We ran r²SCAN on CuRb₃I₂ (space group Immm) and found that its formation energy from the elements is -1.01 eV atom⁻¹.
When Zn₂AgAu₂Ca (space group P-3m1) (-1% (0001) biaxial strain) is calculated with r²SCAN, the wavenumber of the lowest-lying optical phonon at the Brillouin zone centre (negative if imaginary) is 59.48 cm⁻¹.
We ran GGA-PBEsol on LuSc3N4 (space group P-43m) and found that its elastic constant C44 is 66.42 GPa, its Poisson's ratio (Voigt–Reuss–Hill average) is 0.366, its polycrystalline longitudinal sound velocity is 6.254 km/s, its speed of sound (shear waves, polycrystal) is 2.878 km/s and its Debye temperature Θ_D from the average sound velocity is 393.5 K.
We ran DFT-LDA on ZnCo (space group Pm-3m) and found that its formation energy from the elements is -0.03 eV atom⁻¹.
When CaP₂ (space group P2₁/m) is calculated with DFT-LDA, the formation energy from the elements is -0.82 eV atom⁻¹.
When BiLa₃As₂ (space group Immm) is calculated with rev-vdW-DF2, the V/N is 31.9 Å³ per atom.
When cinnabar-type mercury selenide (+3% (11-20) biaxial strain) is calculated with PBEsol+D3(BJ), the V/N is 24.6 Å³ per atom. When unstrained HgSe (F-43m) is measured, the volume is 28.07 Å³/atom (diffraction).
We ran GGA-PBEsol on InLi₂BS₄ (space group I-4) and found that its formation energy from the elements is -0.88 eV atom⁻¹.
When Al₂PSb (space group R3m) is calculated with WC, the calculated VBM–CBM gap is 0.31 eV.
We ran HSE12 on GaFe (space group Cmcm) (remark: not the ground state) and found that its net magnetization is 1.38 μB/atom.
When CoAgB (space group P4/nmm) is calculated with PBEsol+DMFT, the highest long-lived on-site d-electron moment in the paramagnetic (PM) phase is 0.099 μ_B, the maximum instantaneous local moment of a d shell is 1.394 μ_B and the quasiparticle mass renormalisation is 1.243.
When BaCaPbBi (space group Pmmm) is calculated with PET-OMAD-S (machine-learned potential), the V/N is 33.3 Å³ per atom.
We ran optPBE-vdW on RhCu2Sn (space group C2/m) and found that its density of states within about 0.4 eV of the Fermi energy is 0.480 states/eV per atom.
We ran MACE-MPA-0 (machine-learned potential) on SnBaSc₂O₆ (space group R3) and found that its formation energy from the elements is -2.91 eV atom⁻¹.
When Rh₂TiGe₂ (space group I4/mmm) (+2% (001) biaxial strain) is calculated with r²SCAN (remark: without LO-TO splitting), the top zone-centre optical mode is 337 cm⁻¹.
When InAlGa2P4 (space group Amm2) (on the lattice of InAlGa2As4) is calculated with DFT-LDA, the calculated VBM–CBM gap is 0.78 eV.